formula & symmetry & case & method & theoretical direct gap E$_{g}$,dir [eV] & experiment \\
\hline
Cu$_{2}$MgO$_{4}$ & No. 88 & - & AM05 & 0.557 & - \\
CHf$_{2}$N$_{4}$ & No. 164 & - & PBEsol & 2.656 & - \\
Al$_{2}$AsGaP$_{2}$ & No. 156 & +2% [11$\bar{2}$0] uniaxial strain & HSE06 & 2.342 & - \\
β-GaS & P63/mmc & +3.6% shear strain between [1-100] and [0001] & GW (G0W0 from HSE06) & 3.427 & unstrained GaS (P63/mmc): smallest direct gap 3.05 eV \\